Calculated properties

1. Ge3 N8 Sc6 in P-3m1, trigonal, NSP calculation: r2SCAN volume 14 Å³/atom
2. Ga2 S2 Se2 Zn1 in P-42_1m, tetragonal: r2SCAN net magnetization 0.0 μ_B/atom
3. Al3 Fe3 Si2 in P-1, triclinic: r2SCAN largest site-resolved magnetic moment 1.33 μ_B, magnetisation μ0M 0.00 T, abs(P(EF)) 0.00 %, lowest energy among non-FM spin configurations, referenced to FM -12 meV per magnetic atom
4. Al9 Co2 K1(10-10) in P6/mmm, hexagonal, NSP calculation: r2SCAN vacuum work function 3.3 eV
5. ordered Sr0.5Ca0.5O in P4/mmm, tetragonal: r2SCAN enthalpy of formation -3.1 eV/atom
6. Cu1 S8 V4(210) in F-43m, cubic: r2SCAN vacuum work function 5.6 eV
7. Co4 Si10 Th7 U1 in Amm2, orthorhombic: r2SCAN volume 21 Å³/atom
8. Br1 In1 in Cmcm, orthorhombic: QSGW with the vertex quasiparticle band gap from QSGW including vertex corrections 2.06 eV, lowest direct QP bandgap (QSGW incl. vertex correction) 2.40 eV; vs measured: band gap = 2.13 eV (single crystal, 2 K, wavelength-modulated absorption), smallest direct gap = 2.33 eV (2 K, polarised reflection)